Simulation summary

As measured, SrCrSi4O10 (P4/ncc) has a volume of 13.50 Å³/atom (diffraction). At the r²SCAN level, SrCrSi4O10 (space group P4/ncc) shows a volume of 14 A^3/atom. According to r²SCAN, GaAl3PAs3 (space group P3m1) has a volume of 22 A^3/atom.